At the DFT (LDA) level, ZrSc2Fe3Pt6 (space group C2/m) shows an electronic density of states near the Fermi level (within about 0.4 eV) of 0.830 states/eV per atom, a spin polarisation near the Fermi level of -77.63 % and a highest spin magnetic moment among all atomic sites of 2.438 μB.

According to PET-OMAD-S (machine-learned potential), ZnRhHfSc (space group P4mm) has a lowest zone-center optical phonon frequency (negative if imaginary) of 111.8 cm⁻¹.

At the DFT-HSE06 level, Al2Pt2CaMg (space group P-3m1) shows an electronic density of states near the Fermi level (within about 0.2 eV) of 0.317 states/eV per atom.

At the DFT-PBEsol level, CrV3 (space group P4/mmm) shows a K_0 of 215 GPa.

According to DFT-PBEsol, Zn6SSe4Te (space group P3m1) has a directional harmonic mean hole mass ⟨1/m_h*⟩⁻¹ of 0.265 mₑ, a G_Hill of 27.79 GPa, a Young's modulus (Voigt–Reuss–Hill average) of 72.70 GPa, a C11 of 102.1 GPa and a C12 of 47.03 GPa.

At the DFT-PBEsol level, magnesium ditantalate (space group Imm2) shows a formation energy per atom of -2.9 eV atom⁻¹.

According to DFT-HSE06, Sn2Zn2LaBa (space group P-3m1) (using the BaSrZn2Sn2 cell parameters) has a computed VBM–CBM gap of 0.0 eV.

In the lab, MgF2 (P42/mnm) shows a volume of 10.88 Å³/atom (diffraction). At the DFT-r2SCAN level, fluorite-type magnesium difluoride shows an atomic volume of 10 Å³ per atom.